Within DFT-r2SCAN, In<sub>9</sub>Cu<sub>4</sub>Ca<sub>11</sub> (Cmmm) is found to have a cell volume per atom of 25.5 Å3/atom.
Bi<sub>2</sub>Sr<sub>6</sub>SbN (P2<sub>1</sub>/c) was studied in r2SCAN+rVV10, where its cell volume per atom equals 35.1 Å3/atom.
Within DFT-r2SCAN, Pu<sub>2</sub>HgLiO<sub>8</sub> (Cmmm) is found to have a cell volume per atom of 13.8 Å3/atom.
AlFe<sub>3</sub>Si<sub>2</sub> (P4/mmm) was studied in DFT-r2SCAN, where its cell volume per atom equals 10.5 Å3/atom.
Within DFT-r2SCAN, NbMo4 (C2/m) is found to have a cell volume per atom of 16.0 Å3/atom.
Within DFT-r2SCAN, Pt<sub>5</sub>Mg<sub>6</sub> (Cmmm) is found to have a cell volume per atom of 16.7 Å3/atom.
Ga<sub>5</sub>Mg (C2/m) was studied in DFT-r2SCAN, where its cell volume per atom equals 18.2 Å3/atom.
Within DFT-r2SCAN, Pt<sub>3</sub>Pd<sub>3</sub>Rh<sub>2</sub> (Pmmm) is found to have a cell volume per atom of 14.8 Å3/atom.
BiLa<sub>3</sub>AsO (P2<sub>1</sub>/m) was studied in r2SCAN+rVV10, where its cell volume per atom equals 30.4 Å3/atom.
Sc2GeAs (Cmcm) was studied in DFT-r2SCAN, where its cell volume per atom equals 19.9 Å3/atom.
Within DFT-r2SCAN, MnCr<sub>2</sub>B<sub>2</sub> (P4/mbm) is found to have a cell volume per atom of 9.0 Å3/atom.
Within r2SCAN+rVV10, MgAcCsS<sub>3</sub> (P2<sub>1</sub>/m) is found to have a cell volume per atom of 33.9 Å3/atom.
Within DFT-r2SCAN, K3LaBi2O6 (P-3m1) is found to have a cell volume per atom of 20.6 Å3/atom.
ordered Hf<sub>1.5</sub>Zr<sub>0.5</sub>Rh (P4/mmm) was studied in DFT-r2SCAN, where its cell volume per atom equals 18.9 Å3/atom.
Ca2Zn7Al (P-4m2) was studied in DFT-r2SCAN, where its cell volume per atom equals 18.6 Å3/atom.
Within DFT-r2SCAN, ZnMg<sub>5</sub> (Pmma) is found to have a cell volume per atom of 21.0 Å3/atom.
SnGaSc (Cmcm) was studied in DFT-r2SCAN, where its cell volume per atom equals 20.9 Å3/atom.
Within DFT-r2SCAN, Pd3Au2In3 (P63/mcm) is found to have a cell volume per atom of 18.8 Å3/atom.
Cu<sub>16</sub>Mg<sub>6</sub>Si<sub>7</sub> (Fm-3m) was studied in DFT-r2SCAN, where its cell volume per atom equals 13.4 Å3/atom. Experimentally, Cu16Mg6Si7 (Fm-3m) has a volume of 13.63 Å³/atom (diffraction).
Within DFT-r2SCAN, zinc metaarsenite (P4<sub>2</sub>/mbc) is found to have a cell volume per atom of 14.3 Å3/atom. Experiment gives ZnAs2O4 (P21/c) a volume of 14.33 Å³/atom (diffraction).
Within DFT-r2SCAN, AlAgZr (Imma) is found to have a cell volume per atom of 18.3 Å3/atom.
Within DFT-r2SCAN, Cr<sub>4</sub>GaN<sub>3</sub> (Cmcm) is found to have a cell volume per atom of 10.3 Å3/atom.
Within r2SCAN+rVV10, AgNaS<sub>5</sub> (P2/c) is found to have a cell volume per atom of 23.2 Å3/atom.
Within r2SCAN+U+rVV10, VMnK<sub>2</sub>Br<sub>6</sub> (P2<sub>1</sub>/c) is found to have a cell volume per atom of 28.1 Å3/atom.